Pb2HfSnO6 (space group Pmm2) | r²SCAN+rVV10 | calculated direct gap E_g,dir: 2.800 eV
Nb (space group Im-3m) | optB88-vdW | volume per atom: 18.3 Å^3/atom [lab value: volume 18.56 Å³/atom (diffraction)]
fluorite-type LuH2 (space group Fm-3m) | DFT-PBEsol | average DOS within approximately ±0.2 eV of the Fermi level: 0.192 states/eV per atom | average v_F: 7.193 10⁵ m/s | isotropic shear modulus μ (Hill approximation): 64.90 GPa | aggregate Young's modulus Y (VRH): 159.6 GPa | C11: 159.7 GPa | C12: 67.65 GPa
NaVS2 (space group P-3m1) | DFT-PBEsol | net magnetic moment μ: 0.50 μB per atom
SnS (space group F-43m) | DFT-PBEsol | formation energy: -0.12 eV per atom [lab value: SnS (Pnma): formation enthalpy -100 kJ/mol (298 K)]
Sr2NiCoO6 (space group P4/mmm), under biaxial strain of -3.6% in the (100) plane | DFT-PBEsol | net magnetic moment μ: 0.34 μB per atom
Si2N2O (space group Cmc21), +1.2% biaxial strain in the (001) plane | GW (G0W0 from PBEsol) | calculated direct gap E_g,dir: 6.898 eV
chalcopyrite ZnSiAs2 (space group I-42d), -2% biaxial strain in the (100) plane | DFT-PBEsol (remark: doubtful) | average ε_∞: 12.86 | orientationally averaged refractive index in the long-wavelength limit: 3.586 [lab value: unstrained ZnSiAs2 (I-42d): electronic permittivity 10.308 (in the basal plane), refractive index 3.1 (experimental value quoted from a compilation)]
TiNbSi4 (space group Amm2), ε_[001] = -1.5%, uniaxial | DFT-PBEsol | volume per atom: 14.1 Å^3/atom
GeSSe, 2D slab | DFT-PBE (remark: doubtful: the gap is so narrow that the bands may be crossed or inverted) | calculated electronic band gap: 0.11 eV
Li2SrSnS4 (space group I-42m), uniaxial [100] strain of +2.4%, laterally clamped | HSE06@PBE | calculated electronic band gap: 3.51 eV [lab value: unstrained Li2SrSnS4 (I-42m): optical gap 3.1 eV (at an unstated temperature, from the absorption edge)]
PbBr2 (space group Cmce) | rev-vdW-DF2 | volume per atom: 36.2 Å^3/atom [lab value: PbBr2 (Pnma): volume 30.32 Å³/atom (diffraction)]